{"compound": "ScLiSe₂", "space_group": "R3m, No. 160", "method": "DFT (PBEsol)", "mean atomic volume [A^3/atom]": 25.8}
{"compound": "TiWN₂", "space_group": "P-3m1, No. 164", "method": "DFT (PBE)", "mean atomic volume [A^3/atom]": 9.9}
{"compound": "ZrHfS₆", "space_group": "Pm, No. 6", "method": "PBE+D3(BJ)", "mean atomic volume [A^3/atom]": 20.0}
{"compound": "rock-salt PbSe", "space_group": "Fm-3m", "measured": "volume = 28.67 Å³/atom (298 K, diffraction)", "method": "PET-OMat-S (machine-learned potential)", "mean atomic volume [A^3/atom]": 30.0}
{"compound": "CuAgNi₄Sb₂", "space_group": "P4/mmm, No. 123", "method": "DFT (PBEsol)", "mean atomic volume [A^3/atom]": 13.6}
{"compound": "Li₃NaH₄", "space_group": "Pm-3m, No. 221", "method": "DFT (PBE)", "mean atomic volume [A^3/atom]": 9.8}
{"compound": "TiO2", "space_group": "I-42d", "measured": "TiO2 (P42/mnm): volume = 10.41 Å³/atom (diffraction)", "method": "SevenNet-0 (machine-learned potential)", "mean atomic volume [A^3/atom]": 24.8}
{"compound": "Zn₄TeSe₃", "space_group": "P-43m, No. 215", "method": "Stillinger-Weber (force field)", "mean atomic volume [A^3/atom]": 24.3}
{"compound": "Na₂Se", "space_group": "I4/mmm, No. 139", "measured": "Na2Se (Fm-3m): volume = 26.31 Å³/atom (diffraction)", "method": "SevenNet-l3i5+D3(BJ) (machine-learned potential)", "mean atomic volume [A^3/atom]": 25.2}
{"compound": "As₂Sb₂SeTe₅", "space_group": "Pm, No. 6", "method": "PBEsol+D3(BJ)", "mean atomic volume [A^3/atom]": 27.7}
{"compound": "CsCl-type RuSi", "space_group": "Pm-3m", "method": "DFT (PBE)", "mean atomic volume [A^3/atom]": 12.6}
{"compound": "WNbTaSe₆", "space_group": "Cm, No. 8", "method": "PBE+D3(BJ)", "mean atomic volume [A^3/atom]": 20.6}
{"compound": "rock-salt ScC", "method": "MACE-MPA-0 (machine-learned potential)", "mean atomic volume [A^3/atom]": 12.8}
{"compound": "SnSSe", "space_group": "P63mc", "method": "PBE+D3(BJ)", "mean atomic volume [A^3/atom]": 24.2}
{"compound": "GaLiAsI", "space_group": "R3m, No. 160", "method": "DFT (PBE)", "mean atomic volume [A^3/atom]": 27.9}
{"compound": "InGaZnO4", "space_group": "Cm", "method": "MACE-MPA-0 (machine-learned potential)", "mean atomic volume [A^3/atom]": 12.2}